DFT results

formula, symmetry, case, functional, remark, result, observed
gamma-MgH₂, -, "neutral point defect V_Mg, cell size N_atoms = 24", HSE, -, theoretical largest energy gap near the Fermi level 4.070 eV; theoretical occupied-unoccupied gap 4.070 eV, -
LaY2LuO6, Pm, "neutral Y vacancy (4-fold site), 30-atom cell", GGA-PBEsol, -, theoretical largest energy gap near the Fermi level 3.454 eV; theoretical occupied-unoccupied gap 0.000 eV, -
CdZnO2, Pmm2, "neutral O interstitial, under +1% of biaxial strain in the (100) plane (on the ordered crystal's own axes), 32-atom cell, from the pure elements", r²SCAN, doubtful: it includes the strain energy of another functional's geometry, formation energy 0.8 eV, -
Al₂CuRu(110) surface, Cmme, 8.7-Å-thick slab, LDA, doubtful: it includes the strain energy of another functional's geometry, surface energy σ 2.0 J m-2, -
chalcopyrite GaAgS₂, I4̄2d, -, PBE0@PBE, -, theoretical VBM–CBM gap 2.9 eV, band gap = 2.73 eV
BiCe₂O₂(101) surface, I4/mmm, 3.8-Å-thick slab, GGA-PBEsol, -, work function φ 2.4 eV, -
NbTiC₂(112̄0) surface, R3̄m, 9.3-Å-thick slab, LDA, -, work function φ 4.2 eV, -
ordered NbSe₀.₂₅S₀.₂₅Te₁.₅, -, freestanding sheet, PET-OMAD-S (machine-learned potential), -, E_mix (reference: Nb₂SeTe₃ and Nb₂STe₃ sheets of the same type) 0.008 meV per atom, -
Bi₃SbSe₃Te₃, -, freestanding sheet, GGA-PBE, -, a 4.269 angstrom; b lattice parameter 7.375 angstrom; height difference Δz between the highest and lowest atoms 7.671 angstrom, -
ordered Zr₀.₂₅Ti₀.₇₅CoSb, P4̄3m, -, LAK, -, electron band mass 1.97 m_e, -
LiSb, P4/mmm, -, TPSS, doubtful, DOS near EF (about ±0.4 eV) 0.334 states/eV per atom, -
Si₂CGe(110) surface, I4̄2d, 3.5-Å-thick slab, r²SCAN, -, conduction band minimum below the vacuum level 4.3 eV, -
IrTiO₄(010) surface, Cmmm, 12.9-Å-thick slab, PBEsol+U, doubtful: it includes the strain energy of another functional's geometry, surface energy σ 1.0 J m-2, -
PtIr, R3̄m, "neutral point defect V_Pt, 32-site supercell, μ_Ir at the Ir-rich limit", PET-OMat-S (machine-learned potential), -, formation energy 1.0 eV, -
PbMgSSe, R3m, "(11-20) surface, 4.0 Å film", GGA-PBEsol, -, theoretical VBM–CBM gap 2.5 eV, -
CuAg3Br4, P-43m, -, PET-MAD-S 1.6+D3(BJ) (machine-learned potential), -, formation energy from the elements -0.5 eV/atom, -
NbTaTiC₃(110) surface, I4mm, 6.7-Å-thick slab, GGA-PBEsol, doubtful: it includes the strain energy of another functional's geometry, surface energy σ 1.8 J m-2, -
SiCO₄, C222₁, "point defect B_C, 1/4 substitution", GGA-PBE, doubtful: it includes the strain energy of another functional's geometry, substitutional energy -2.0 eV, -
TaTi(100) surface, Cmmm, 4.9-Å-thick slab, GGA-PBEsol, -, theoretical VBM–CBM gap 0.0 eV, -
ordered Ga₀.₂₅Al₀.₇₅As, P2/m, "point defect Pb_Al (site 3 of 3), 1/12 substitution", PBE+D3(BJ), -, DOS near EF (about ±0.4 eV) 0.358 states/eV per atom, -
ordered ZrSn₀.₅Ge₀.₅O₄, P2/m, -, GGA-PBEsol, -, electron band mass 0.38 m_e, -
ordered Zr₀.₅Hf₀.₂₅Ti₀.₂₅GeSi, C2, -, LDA, -, theoretical VBM–CBM gap 0.0 eV, -
Nb₃CN₂, P6̄m2, "neutral point defect N_C, 24-atom supercell, referenced to the pure elements", SCAN, doubtful: it includes the strain energy of another functional's geometry, formation energy -2.2 eV, -
ordered NiGe₀.₅Si₀.₅(010) surface, P2₁/m, 3.4-Å-thick slab, GGA-PBE, doubtful: it includes the strain energy of another functional's geometry, surface energy σ 1.4 J m-2, -